Simulation summary

Tl2AsF5 (I4mm) | HSE | calculated Eg^dir 4.856 eV
Sr2GaPO6 (I4/m), on the lattice of Sr2GaSbO6 | AM05 | calculated Eg^dir 0.471 eV
Al7P2Bi3Sb2 (R3m) | HSE | calculated Eg^dir 0.179 eV
TlAlPAs (Cm), on the lattice of InAlPAs | GW (G0W0@r2SCAN) | calculated Eg^dir 1.064 eV
SnZnS2 (R3m), -0.75% biaxial strain in the (0001) plane | LC-ωPBE | calculated Eg^dir 6.312 eV
TiAuIn (F-43m) | WC | calculated Eg^dir 0.735 eV
NaIn2I3 (Immm), -1.5% biaxial strain in the (010) plane | mBJ | calculated Eg^dir 2.375 eV
BeZnGeSiAs4 (I-4) | DFT-LDA | calculated Eg^dir 1.091 eV
SrPbSe2 (R-3m), on the lattice of CaPbSe2 | HSE12 | calculated Eg^dir 2.307 eV
AlB3N4 (Pm) | TASK | calculated Eg^dir 4.978 eV
BeZnGe2As4 (I-4) | r²SCAN | calculated Eg^dir 1.177 eV
InAl4P4Sb (R3m) | HSE | calculated Eg^dir 1.452 eV
ordered AlP0.5Sb0.5 (R3m), at 3 GPa | HSE | calculated Eg^dir 1.188 eV
ε-indium monoselenide (P-6m2) | HSEsol | calculated Eg^dir 1.042 eV; vs experimental value: band gap 1.31 eV (4 K, near-band-edge photoluminescence peak)
CdHgZn2S4 (Cm), at 6 GPa | HSE | calculated Eg^dir 2.207 eV
Be2SnGeP4 (I-4) | DD-RSH-CAM | calculated Eg^dir 1.813 eV